DFT results

[PET-OMAD-S (machine-learned potential)] ScTi2N3 (P-3m1): lowest ω_opt(Γ) (< 0 if imaginary) = 212.6 cm^-1
[r2SCAN+rVV10] C7H7NO3Se (P-1): calculated lowest direct band-gap energy E_dir = 1.926 eV
[r2SCAN] TiSi2-type titanium digermanide, +3% strain applied along the [100] axis: atomic volume = 16 Å³ per atom [experimental value: unstrained TiGe2 (Fddd): volume = 15.97 Å³/atom (diffraction)]
[rev-vdW-DF2] In3GaN3Sb (P3m1): atomic volume = 19 Å³ per atom
[r2SCAN] W2Si3C5 (Imm2), +3% strain applied along the [010] axis (remark: doubtful: the cells may differ in a second way, such as a distortion that only some of them made, so their differences needn't come from the stated change): a = 3.045 Å, c-axis lattice parameter = 4.693 Å, density = 7.458 g/cm³, mean nearest-neighbour (NN) spacing = 1.902 Å, shortest C–neighbor distance in the first coordination shell = 1.880 Å, first-shell C bond distance (max.) = 2.117 Å
[PBEsol] ordered PtTe0.5Se0.5 (P4/mmm): mean density of states in a window of roughly ±0.2 eV centred on EF = 0.529 states/eV per atom, Fermi velocity averaged over the Fermi surface = 10.60 10⁵ m/s
[PBEsol+SOC] BaLuCuAlO5 (P4mm): calculated Eg = 0.0 eV
[r2SCAN+D3(BJ)] Hf2ZrSnS8 (P2/m): energy relative to the ordered P2 structure = -0.832 meV/atom
[HSE06] Zr2CrWTa4C8 (P-1), ε_biax = -3% in the (001) plane: atomic volume = 11 Å³ per atom
[r2SCAN] Ni8Al (I4/mmm): elastic stiffness c13 = 169.3 GPa, elastic stiffness c33 = 288.4 GPa, elastic stiffness c44 = 144.2 GPa, highest spin moment of any atom = 0.585 μ_B, Poisson's ratio (Voigt–Reuss–Hill average) = 0.293, longitudinal wave speed cL in a polycrystal = 6.333 km s⁻¹
[r2SCAN] VReFe4 (F-43m), ε_biax = +1% in the (001) plane (remark: doubtful): atomic volume = 13 Å³ per atom
[r2SCAN] Nb8Co3Cu (C222): mean density of states in a window of roughly ±0.4 eV centred on EF = 0.985 states/eV per atom
[HSE06] CoPt5Zn4 (P4/mmm), +1% biaxial strain in the (001) plane, other dimensions held: total magnetic moment per atom = 0.3 μB/atom
[r2SCAN] ordered Hg0.25Zn0.75S (P3m1), ε_biax = -1% in the (0001) plane: a = 3.843 Å, c-axis lattice parameter = 12.98 Å, density = 5.251 g/cm³, mean nearest-neighbour (NN) spacing = 2.347 Å, shortest S–neighbor distance in the first coordination shell = 2.310 Å, first-shell S bond distance (max.) = 2.520 Å
[r2SCAN] Ta2Ag9Ni (P4/mmm) (remark: doubtful): highest spin moment of any atom = 1.397 μ_B
[LAK] RuCu2Al3 (P-3m1): calculated Eg = 0.0 eV
[TASK] V2Se (P4/nmm), +2.4% uniaxial strain along [001]: mean density of states in a window of roughly ±0.2 eV centred on EF = 0.721 states/eV per atom
[HSE06] Ge2SSeTe2 (P2), cell parameters taken from Sn2SSeTe2: threshold energy for strong absorption (10 per micrometer) = 1.400 eV, R(589 nm) = 50.39 %, real part of the complex refractive index at 589 nm = 4.218, absorption index k at 589 nm = 2.604, real part of the complex refractive index at 193 nm = 1.540, absorption index k at 193 nm = 1.927
[HSE06] Cu5Zn4Sn (P4/mmm) (remark: doubtful: it includes the strain energy of another functional's geometry): ΔEf = 0.0 eV per atom
[PBEsol] La4AsTe3 (R-3m) (remark: doubtful: the k-mesh, or the interpolation on it, may be too coarse): mean density of states in a window of roughly ±0.2 eV centred on EF = 0.520 states/eV per atom
[SCAN] Ti5Al11 (P4mm), +3.6% axial strain along [110] at fixed cross-section: mean density of states in a window of roughly ±0.4 eV centred on EF = 0.455 states/eV per atom
[PBEsol] Li2SnGeO4 (Cm): ΔEf = -1.8 eV per atom
[r2SCAN] Cr3Si-type Mo3Al, ε_biax = +1.5% in the (111) plane: E_strain = 8.144 meV/atom, half-trace of the in-plane stress tensor (compression negative) = 5.782 GPa
[SevenNet-0 (machine-learned potential)] ordered Rb0.8Cs0.2H (R-3m): ΔEf = -0.2 eV per atom
[r2SCAN-L] TiMo2S8 (C2/m), cell parameters taken from ZrMo2S8: mean density of states in a window of roughly ±0.4 eV centred on EF = 0.292 states/eV per atom
[PBEsol] ScTlF6 (R-3): atomic volume = 16 Å³ per atom
[HSE06+D3(BJ)] WMo2VSe8 (P3m1) (remark: doubtful): calculated Eg = 0.3 eV
[r2SCAN] Ta2Mo2AgCu3 (P4mm): mean density of states in a window of roughly ±0.2 eV centred on EF = 0.783 states/eV per atom
[HSE06] Ti4O5 (I4/m), +2% strain applied along the [001] axis: calculated Eg = 0.0 eV
[LDA] CH6F6N3As (R-3m): calculated Eg = 3.2 eV
[r2SCAN] hexagonal Mn3Ga, at a pressure of 4 GPa (remark: not the ground state): mean density of states in a window of roughly ±0.2 eV centred on EF = 0.768 states/eV per atom, spin polarisation of the electronic states near the Fermi level = -56.04 %, highest spin moment of any atom = 3.464 μ_B [experimental value: Mn3Ga (D0_19, P63/mmc) at ambient pressure: ordered moment = 2.4 μB (for Mn)]
[PET-OMAD-S (machine-learned potential)] Ti4VGe3 (I4/mcm): ΔEf = -0.7 eV per atom